Simulation summary

compound  space group  case  functional  V/N [Å3/atom]  experimental value
delta-HfN  -  -  GGA-PBE  11.8  volume 11.53 Å³/atom (diffraction)
zinc blende ZnS  #216  +1% uniaxial strain along [111]  PW91  20.6  unstrained ZnS (F-43m): volume 19.78 Å³/atom (diffraction)